[r2SCAN meta-GGA] Al2Ni2PtCu (Amm2), -0.8% [001] uniaxial strain: computed E_g = 0.00 eV
[r2SCAN meta-GGA] Cu2HPSe4 (P1): harmonic average of the effective mass of holes over crystal directions = 0.285 m_e
[optB88-vdW] Zn6BeSe7 (R3m) (remark: doubtful: it includes the strain energy of another functional's geometry): formation enthalpy = -0.72 eV atom⁻¹
[DFT-LDA] BiHfMg2O6 (R3), biaxially strained by -2.4% in the (0001) plane: near-Fermi-level density of states (DOS, window half-width ≈ 0.2 eV) = 0.474 states/eV per atom
[r2SCAN meta-GGA] ScWN3 (Pmc21): harmonic average of the effective mass of holes over crystal directions = 0.937 m_e, median of the energy distribution of optical transitions = 5.069 eV
[optB88-vdW+SOC] UPd2Al3 (P6/mmm) (remark: not the ground state): computed E_g = 0.00 eV; vs measured: band gap = 0 eV (a metal, no gap)
[PET-OMat-S+D3(BJ) (machine-learned potential)] Be2Si2P3As (Pm), P1 order with 50% unlike pairs: Hill-averaged shear modulus G_H = 61.50 GPa, Young's modulus (Voigt–Reuss–Hill average) = 150.5 GPa, frequency of the highest optical mode at Γ in the computed cell = 633.1 cm-1, relative energy E_rel (reference: C2 ordering) = 74.53 meV/atom, Hill-averaged Poisson ratio = 0.223, longitudinal sound speed in the polycrystalline material = 7.588 km/s
[DFT (PBEsol)] ReRu3 (P63/mmc): Hill-averaged shear modulus G_H = 223.6 GPa, Young's modulus (Voigt–Reuss–Hill average) = 556.8 GPa, elastic stiffness constant C11 = 647.1 GPa, elastic stiffness constant C12 = 221.8 GPa, elastic stiffness constant C13 = 199.2 GPa, elastic stiffness constant C33 = 743.1 GPa
[PBEsol0] Ca2TiO3F2 (P4/nmm): computed E_g^dir = 5.507 eV
[r2SCAN+rVV10] ZrTi2Se5Te (P3m1), +3% equibiaxial strain in (0001), other strain components zero: avg. NN distance r_NN = 2.650 Å, shortest center-to-vertex distance in the Se coordination polyhedron = 2.559 Å, distance from selenium to the furthest atom in its first coordination sphere = 2.696 Å
[r2SCAN meta-GGA] MgCdZn4Se6 (P3m1): Hill-averaged shear modulus G_H = 23.47 GPa, Young's modulus (Voigt–Reuss–Hill average) = 62.19 GPa, elastic stiffness constant C11 = 90.92 GPa, elastic stiffness constant C12 = 44.82 GPa, elastic stiffness constant C13 = 36.80 GPa
[optB88-vdW] Pd2CuSn (P4/mmm), at 4 GPa (remark: without LO-TO splitting): ω_max(Γ) = 195 cm-1
[r2SCAN meta-GGA] Sc2SmO4Cl (P4/mmm): average volume per atom = 15.4 Å^3/atom
[HSE06 hybrid DFT] Ti3ErN4 (P63/mmc): computed E_g = 0.00 eV
[optB88-vdW] Cd4PbS3Se2 (R3m): harmonic average of the effective mass of holes over crystal directions = 0.398 m_e
[MACE-MPA-0 (machine-learned potential)] Fe3Co4Si (Cmmm): relative energy E_rel (reference: P4/mmm ordering) = 15.69 meV/atom
[DFT (PBEsol)] RuNiAl3 (P3m1): average volume per atom = 14.5 Å^3/atom
[DFT (PBEsol)] V2MnBaK2O8 (P-3m1), biaxially strained by -1% in the (11-20) plane: conduction-band effective mass = 1.56 m_e
[SOGGA] Cu2SrSiTe4 (I222): formation enthalpy = -0.36 eV atom⁻¹
[r2SCAN meta-GGA] Pb7Se3Te4 (R-3m), -0.8% [0001] uniaxial strain: average Poisson strain = 0.271 %
[HSE06+D3(BJ)] Hf2S3Te (C2/m), +1% uniaxial strain along [010]: computed E_g = 0.57 eV
[PET-OMat-S (machine-learned potential)] Li4Cd5 (I4/mmm): Hill-averaged shear modulus G_H = 10.68 GPa, Young's modulus (Voigt–Reuss–Hill average) = 28.84 GPa, elastic stiffness constant C11 = 65.21 GPa, elastic stiffness constant C12 = 0.27 GPa, elastic stiffness constant C13 = 25.68 GPa, elastic stiffness constant C33 = 58.44 GPa
[r2SCAN meta-GGA] Pb2SeS (P4/mmm): formation enthalpy = -0.68 eV atom⁻¹
[r2SCAN meta-GGA] NiFeZr6 (I4/mmm): magnetic moment per atom = 0.17 μB per atom